Computed values

formula, symmetry, system, theory, result, measured
CdSnSe2, P-6m2, on the lattice of CdSnS2, r2SCAN+rVV10, density of states within about 0.2 eV of the Fermi level 0.299 states/eV per atom, -
Nb4Ta2C3, C2/m, -, r2SCAN, energy of formation -0.66 eV/atom, -
Ti3Nb2Al3, P63/mcm, +0.75% biaxial strain in the (10-10) plane, PBEsol, lattice constant c 5.204 Å; density 4.994 g/cm³; mean distance to the nearest neighbour 2.650 Å; shortest distance from Ti to its first shell of neighbours 2.659 Å; longest distance from Ti to its first shell of neighbours 3.333 Å; strain normal to the (10-10) plane -0.827 %, -
AlB7N8, Cm, +3% biaxial strain in the (001) plane, GFN1-xTB (tight binding), volume 6.8 Å³/atom, -
TaC, P63mc, -, BLYP, computed band gap 0.00 eV, -
K2SeBr6, Fm-3m, +0.75% biaxial strain in the (001) plane, HSE06@PBE, computed smallest direct gap 2.968 eV, -
h-boron nitride, P63/mmc, -, PBE+rVV10L, volume 9.4 Å³/atom, volume = 9.04 Å³/atom (diffraction)
Fe3SbO7, R3m, -, PBEsol, density of states within about 0.4 eV of the Fermi level 0.257 states/eV per atom; spin polarisation near the Fermi level 0.62 %; largest spin moment on one atom 4.128 μB, -
β-trisilicon tetranitride, -, started as P63/m, LDA, mean electronic relative permittivity 4.290; long-wavelength refractive index (mean over directions) 2.071; birefringence (extraordinary less ordinary index) 0.019, "electronic permittivity = 4, refractive index = 2.05 (β, at 589 nm, in the basal plane)"
scotlandite (lead sulphite), -, -, PBEsol, lattice constant a 4.481 Å; lattice constant b 5.324 Å; lattice constant c 6.314 Å; density 6.582 g/cm³; mean distance to the nearest neighbour 1.751 Å; β of the conventional cell 105.8 °, "a = 4.505, b = 5.333, c = 6.405 Å (X-ray diffraction, on the paper's own axes), density = 6.44 g/cm³ (scotlandite, monoclinic, calculated from X-ray cell)"
yttrium monoaluminate, R-3c, -, PBEsol, energy relative to the Pm-3m structure -101.3 meV/atom, -
MnFe3Ge8, C222, +2% uniaxial strain along [010], PET-OMat-S (machine-learned potential), volume 14.8 Å³/atom, -